First-principles data

## hexagonal diamond (carbon), under biaxial strain of -4.5% in the (101̄0) plane
DFT-PBE results
average volume per atom: 5.2 Å^3/atom
experiment: unstrained C (P63/mmc): volume = 5.56 Å³/atom (diffraction)